When Mg2HgCdS4 (#121) is calculated with r²SCAN+rVV10 with independent particles and HSE06's gap, at long wavelengths, the Δn(ω→0) in the IPA is 0.002 and the index of refraction n(λ → ∞) at the independent-particle level is 2.23.
When a (111)-oriented Zr2CuGe4 surface (#63) is calculated with r²SCAN, the E_vac − E_F is 4.23 eV.
When the (111) surface of CoPt3 (Pm-3m) is calculated with r²SCAN, the E_vac − E_F is 5.30 eV.
We ran r²SCAN on a (201)-oriented YRhGa surface (#62) and found that its surface formation energy is 1.46 J/m^2.
When Y4TeS2 (R-3m) is calculated with r²SCAN+rVV10, the hyperbolic window width ΔE is 0.00 eV, the chroma is 20, the lightness L* is 73, the red–green coordinate a* is -1, the b* color value (+ yellow, − blue) is 20 and the minimum ħω_p over polarizations is 1.06 eV.
When Mn4Co5Ga (#123) is calculated with r²SCAN, from the optical spectrum, the plasma frequency of the conduction electrons is 3.21 eV.
When BaAg2O2 (#141) is calculated with PBEsol, with HSE06's band energies, the hole momentum relaxation time is 7 fs, the μ_p ∥ c (uniaxial crystal) is 9 cm2/V·s, the μ_h (best axis, full matrix elements) is 9 cm2/V·s, the absolute value of the Seebeck coefficient S at p = 10¹⁸ cm⁻³ (p-type, same model) is 530 μV K⁻¹, the m*_DOS,h (HSE06 bands) is 1.35 m₀ and the basal-plane electron mobility (tetragonal, trigonal or hexagonal crystal) is 8 cm2/V·s.
When perovskite CaTiO3 (#62) is calculated with r²SCAN, of the electrons alone, at long wavelengths, the optical birefringence is 0.013 and the refractive index (RI) is 2.373. As measured, it has a size of the birefringence of 0.002 (perovskite, orthorhombic, single crystal, at 589 nm) and a refractive index of 2.33 (orthorhombic, at 589 nm).
We ran r²SCAN on Al2CS (#164) and found that its mass density is 2.56 g/cm3, its formation energy ΔE_cp relative to the most competing phases is -31 meV per atom and its atomisation energy per atom is 5.16 eV atom⁻¹.
We ran AMSET without the carriers' screening of phonons (r²SCAN's bands fitted to HSE06's, with spin-orbit coupling) on chalcopyrite AgGaSe2 (I-42d) and found that its Seebeck coefficient calculated with AMSET at 900 K and an electron concentration of 10¹⁹ cm⁻³ is -189 μV K⁻¹ and its electron POP scattering rate at 900 K (undoped crystal) is 83.4 per ps.
We ran r²SCAN on GaAlSb2 (#160) and found that its mass density is 4.84 g/cm3, its formation energy ΔE_cp relative to the most competing phases is 2 meV per atom and its atomisation energy per atom is 3.12 eV atom⁻¹.
When a (100)-oriented Sc2GeTe4 surface (#12) is calculated with r²SCAN+rVV10, the surface formation energy is 0.29 J/m^2.
We ran GGA-PBEsol on CeRu2Si2 (#139) (remark: the magnetic order is undecided) and found that its net magnetic moment μ is 0.00 μB per atom.
We ran r²SCAN on MgHg4Te5 (#119) and found that its mass density is 6.92 g/cm3, its formation energy ΔE_cp relative to the most competing phases is 6 meV per atom and its atomisation energy per atom is 1.86 eV atom⁻¹.
When a (100)-oriented In4SbS8 surface (#8) is calculated with r²SCAN+rVV10, the surface formation energy is 0.26 J/m^2.
We ran r²SCAN, with independent particles on ReNi7 (#225) and found that its Im(ñ) of the film at 193 nm is 1.91 and its index of refraction of the film at 193 nm is 1.51.
We ran Boltzmann equation in r²SCAN, with Al's mass set to 114.8 on CuAu-ordered InAlAs2 (#115) (temperature: 300, mass of: Al, mass: 114.8) and found that its average lattice thermal conductivity at 300 K (BTE, r2SCAN) with the atomic mass of one element changed is 27.34 W m-1 K-1, its largest principal value of the r2SCAN BTE lattice thermal conductivity tensor at 300 K with the mass of one element artificially altered is 28.30 W m-1 K-1, its smallest principal component of the lattice thermal conductivity tensor at 300 K from the Boltzmann transport equation with r²SCAN and a modified mass for one element is 25.41 W m-1 K-1, its κ_lat anisotropy ratio (max/min) at 300 K from the r2SCAN phonon BTE with mass substitution on a single element is 1.11, its isotopically pure average lattice thermal conductivity at 300 K (r2SCAN, BTE, one element's mass changed) is 27.36 W m-1 K-1 and its mean relative phonon linewidth at 300 K (BTE, r2SCAN, one element's mass changed) is 0.91 %.
When CdAs2O6 (#162) is calculated with r²SCAN, the electron DOS mass is 0.29 m₀, the DOS effective mass m_d* for holes is 8.54 m₀, the minimum energy separation to the next conduction band for states near the CBM is 2.92 eV, the minimum directional electron effective mass is 0.28 m₀, the electron effective mass in the heaviest direction is 0.33 m₀ and the splitting between the spin-up and spin-down conduction band minima is 0.00 eV.
We ran r²SCAN on ordered inverse spinel Zn2TiO4 and found that its K_0 is 179 GPa. Experiment gives Zn2TiO4 (alloy, Fd-3m) a bulk modulus of 162 GPa (synchrotron XRD in a diamond-anvil cell).
When MgTa2O6 (P42/mnm) is calculated with G0W0@r²SCAN, the G0W0 Fermi surface complexity factor for electrons is 4.1, the minimum eigenvalue of the G0W0 electron effective mass tensor is 0.90 m₀, the G₀W₀ conduction-band effective mass in the heavy-mass direction is 2.94 m₀, the assured n-type complexity factor calculated with G0W0 is 4.1 and the assured electron DOS mass m_de from one-shot GW is 4.34 m₀.
We ran r²SCAN+rVV10 on Ba3Sn2 (#127) (remark: the magnetic order is undecided) and found that its maximum on-site magnetic moment is 0.08 μB, its saturation magnetic polarisation J_s is 0.02 T and its Fermi-level spin polarization magnitude is 28 %.
When a (110)-oriented Ti3MnCo4 surface (#229) is calculated with r²SCAN, the surface formation energy is 2.40 J/m^2.
When the (211) surface of Cu8Ga (I4/mmm) is calculated with r²SCAN, the surface formation energy is 1.65 J/m^2.
When Ti2Ta2In (#139) is calculated with r²SCAN, the mass density is 10.44 g/cm3, the formation energy ΔE_cp relative to the most competing phases is -2 meV per atom, the atomisation energy per atom is 5.69 eV atom⁻¹ and the density of states at the Fermi energy is 0.91 per eV per atom.